{"compound": "rhombohedral La-Cd-Ga compound La4Cd3Ga", "space_group": "R-3m", "method": "HSE06 hybrid DFT", "volume [Å³ per atom]": 29.8}
{"compound": "trigonal cesium titanium fluoride (Cs2TiF6)", "space_group": "P-3m1", "method": "r2SCAN+SOC", "volume [Å³ per atom]": 18.5, "experimental value": "volume 18.59 Å³/atom (295 K, diffraction)"}
{"compound": "TiMo2", "space_group": "Cmcm", "method": "GGA-PBEsol", "lowest zone-center optical phonon frequency (negative if imaginary) [cm⁻¹]": 152.8}
{"compound": "AlB3P3As", "space_group": "Pm", "method": "DFT-LDA", "remark": "doubtful: the gap is so narrow that the bands may be crossed or inverted", "calculated minimum direct energy gap [eV]": 0.388}
{"compound": "In3P2As", "space_group": "P-3m1", "method": "HSE06 hybrid DFT", "DOS within ~0.2 eV of EF [states/eV per atom]": 0.371}
{"compound": "cubic Li-Ti-Pd-Al compound LiTiPdAl", "space_group": "F-43m", "method": "vdW-DF-cx", "lowest zone-center optical phonon frequency (negative if imaginary) [cm⁻¹]": 207.4}
{"compound": "tetragonal Ti-Pt compound Ti2Pt", "space_group": "I4/mmm", "method": "HISS+SOC", "volume [Å³ per atom]": 15.6}
{"compound": "triclinic magnesium zinc cadmium sulfide (MgZnCdS3)", "space_group": "P1", "method": "r2SCAN meta-GGA", "isotropic aggregate VS [km/s]": 2.510, "θD from the mean sound velocity [K]": 297.7}
{"compound": "rhombohedral Ir-Co compound Ir4Co", "space_group": "R-3m", "method": "PET-OMat-S (machine-learned potential)", "ΔHf [eV per atom]": 0.02}
{"compound": "cubic tantalum ruthenium arsenide (TaRuAs)", "space_group": "F-43m", "system": "+1.5% equibiaxial strain in (111)", "method": "PET-OMat-S (machine-learned potential)", "ΔE vs. the undeformed cell [meV atom⁻¹]": 6.206, "average of the two in-plane principal stresses (tension taken as positive) [GPa]": 3.619}
{"compound": "rhombohedral ordered GaP0.8As0.2", "space_group": "R3m", "method": "GGA-PBEsol", "volume [Å³ per atom]": 20.6}
{"compound": "trigonal ordered Zr0.5Hf0.5S1.5Te0.5", "space_group": "P3m1", "method": "DFT-LDA", "ΔHf [eV per atom]": -1.48}
{"compound": "orthorhombic cesium silver titanium sulfide (Cs2Ag2TiS4)", "space_group": "C222", "method": "GGA-PBEsol", "static dielectric constant ε0": 9.7}
{"compound": "rhombohedral NaGeCl3", "space_group": "R3c", "system": "+2.25% equibiaxial strain in (0001)", "method": "r2SCAN+D3(BJ)-ATM", "calculated minimum direct energy gap [eV]": 4.184}
{"compound": "tetragonal Fe2BaPAs", "space_group": "I4mm", "system": "ε_[100] = -1.5%, uniaxial", "method": "PET-OMat-S (machine-learned potential)", "remark": "without LO-TO splitting", "highest Γ-point phonon frequency [cm⁻¹]": 405}
{"compound": "tetragonal bismuth oxide (Bi2O3)", "space_group": "P-421c", "method": "HSE06 hybrid DFT", "calculated minimum direct energy gap [eV]": 2.680, "experimental value": "band gap 2.58 eV (β, tetragonal)"}